Simulation summary

r2SCAN run on LiZnPS4 (space group I-4) finished: volume = 21.4 Å^3/atom; vs experimental value: volume = 20.96 Å³/atom (diffraction)
r2SCAN run on FeB2 (space group Pnma) finished: volume = 7.1 Å^3/atom; vs experimental value: FeB2 (P6/mmm): volume = 8.12 Å³/atom (diffraction)